Calculated properties

With r2SCAN, we obtain for Ti4Mo13Re3S32 [R3m] a net magnetization of 0.06 μB per atom.
With r²SCAN+rVV10, we obtain for Zn3AlAs3 [I-4m2] a net magnetization of 0.00 μB per atom.
Calculations on Ag3GaSiO5 [P2/c] with r2SCAN yield a net magnetization of 0.00 μB per atom.
Calculations on MnCrTh2S6 [P21/c] with r2SCAN yield a net magnetization of 0.00 μB per atom.
Calculations on SrInO2(NO2) [P1] with r2SCAN yield a net magnetization of 0.00 μB per atom.
With r2SCAN, we obtain for CaNb2S6 [P21/c] a net magnetization of 0.00 μB per atom.
Calculations on CsPbBi [Pnma] with r2SCAN yield a net magnetization of 0.00 μB per atom.
Calculations on MgSnSiO5 [Pnma] with r²SCAN+rVV10 yield a net magnetization of 0.00 μB per atom.
Calculations on Ca2Fe2TaN5 [P-421m] with r2SCAN yield a net magnetization of 0.00 μB per atom.
Calculations on GeSiS [P-1] with r²SCAN+rVV10 yield a net magnetization of 0.00 μB per atom.
When Rh2MnGe (Fm-3m) is measured, the saturation moment per atom is 1.155 μB (saturation magnetisation). With r²SCAN+rVV10, we obtain for Heusler Rh2MnGe a net magnetization of 1.25 μB per atom.
Calculations on Ti6IrCu [F4132] with r2SCAN (remark: the magnetic order is undecided) yield a net magnetization of 0.00 μB per atom.
With r²SCAN+rVV10, we obtain for LaAl3Te6 [P6422] a net magnetization of 0.00 μB per atom.
Calculations on FeGeTe3 [Pmn21] with r²SCAN+rVV10 yield a net magnetization of 0.00 μB per atom.
With r²SCAN+rVV10, we obtain for Sn2SiO4 [R-3] a net magnetization of 0.00 μB per atom.
Calculations on Na3BI6 [C2/m] with r2SCAN yield a net magnetization of 0.00 μB per atom.
Calculations on SrAl3Ge2 [P4/nmm] with r2SCAN yield a net magnetization of 0.00 μB per atom.
With r2SCAN, we obtain for InTi2S4 [Fd-3m] a net magnetization of 0.00 μB per atom.
Calculations on Mg2MnAl3 [Cmcm] with r2SCAN yield a net magnetization of 0.00 μB per atom.
Calculations on SrSc2O2 [I4/mmm] with r2SCAN (remark: the magnetic order is undecided) yield a net magnetization of 0.08 μB per atom.
Calculations on Sr5CoP4 [P1] with r2SCAN (remark: the magnetic order is undecided) yield a net magnetization of 0.08 μB per atom.
With r²SCAN+U, we obtain for MgNiZrO4 [P1] (remark: the magnetic order is undecided) a net magnetization of 0.29 μB per atom.
With r²SCAN+rVV10, we obtain for PtGa2SiS6 [Pmn21] a net magnetization of 0.00 μB per atom.
Calculations on Be5P3 [I-4m2] with r²SCAN+rVV10 yield a net magnetization of 0.00 μB per atom.
Calculations on AgSbTe [Pnma] with r²SCAN+rVV10 yield a net magnetization of 0.00 μB per atom.
Calculations on LiMg2Ti4VN8 [P-4m2] with PBEsol (remark: the magnetic order is undecided) yield a net magnetization of 0.00 μB per atom.
Calculations on Ba2NiAlN3 [P21/c] with r²SCAN+rVV10 yield a net magnetization of 0.00 μB per atom.
With r2SCAN, we obtain for Mn2FeGe [P4/mmm] a net magnetization of 0.00 μB per atom.
With r²SCAN+rVV10, we obtain for Al3NTe3 [P-1] a net magnetization of 0.00 μB per atom.
With r²SCAN+rVV10, we obtain for PdGeAs2 [R-3] a net magnetization of 0.00 μB per atom.
Calculations on Bi2O3(SeO4) [P21] with r2SCAN (remark: the magnetic order is undecided) yield a net magnetization of 0.05 μB per atom.
Calculations on NiPdCl4 [P2/m] with r²SCAN+U yield a net magnetization of 0.00 μB per atom.